Calculated properties

* Au5In (P-6m2): DFT (PBEsol) (remark: without LO-TO splitting) top zone-centre optical mode 150 cm⁻¹
* Cu2HgSiS2Se2 (Fmm2): PET-OMAD-S (machine-learned potential) (remark: without LO-TO splitting) top zone-centre optical mode 457 cm⁻¹
* TaPt5 (C2/m): EAM (force field) (remark: without LO-TO splitting) top zone-centre optical mode 160 cm⁻¹
* BaMgAg2Si (I-4m2): PET-MAD-S 1.6 (machine-learned potential) (remark: without LO-TO splitting) top zone-centre optical mode 224 cm⁻¹
* Ga2FeAsS3 (Cm): SevenNet-0 (machine-learned potential) (remark: not the ground state; without LO-TO splitting) top zone-centre optical mode 359 cm⁻¹
* HfCo2B2 (I4/mmm): DFT (PBEsol) (remark: without LO-TO splitting) top zone-centre optical mode 587 cm⁻¹
* zinc-blende CdSe, -3% biaxial strain in the (110) plane: DFT (PBEsol) (remark: without LO-TO splitting) top zone-centre optical mode 176 cm⁻¹; vs experiment: unstrained CdSe (zincblende, F-43m): zone-centre TO phonon = 169 cm⁻¹ (300 K)
* CdSnZn2Te4 (C2/m), +3% biaxial strain in the (010) plane: DFT (PBEsol) (remark: without LO-TO splitting) top zone-centre optical mode 139 cm⁻¹
* Li3OI (Pm-3m): PET-MAD-S 1.6 (machine-learned potential) (remark: without LO-TO splitting) top zone-centre optical mode 357 cm⁻¹
* YV2Ga2 (I4/mmm), at 5 GPa: DFT (r2SCAN) (remark: without LO-TO splitting) top zone-centre optical mode 291 cm⁻¹
* MgO2 (Pa-3): PET-OMAD-S (machine-learned potential) (remark: without LO-TO splitting) top zone-centre optical mode 901 cm⁻¹
* MgHg2Cl6 (C2/m): r2SCAN+D3(BJ) (remark: without LO-TO splitting) top zone-centre optical mode 292 cm⁻¹
* Zr2GaBi3 (P-4m2): DFT (PBEsol) (remark: without LO-TO splitting) top zone-centre optical mode 180 cm⁻¹
* BiSbAlS4Br (Cm), -1.6% biaxial strain in the (001) plane: r2SCAN+D3(BJ) (remark: without LO-TO splitting) top zone-centre optical mode 361 cm⁻¹
* antifluorite Mg2Si, -1.5% biaxial strain in the (110) plane: hybrid DFT (HSE06) (remark: without LO-TO splitting) top zone-centre optical mode 306 cm⁻¹; vs experiment: unstrained Mg2Si (Fm-3m): highest zone-centre phonon = 267 cm⁻¹ (at 300 K)
* Sr5Se4Te (Immm), +1.2% uniaxial strain along [001]: DFT (PBEsol) (remark: without LO-TO splitting) top zone-centre optical mode 173 cm⁻¹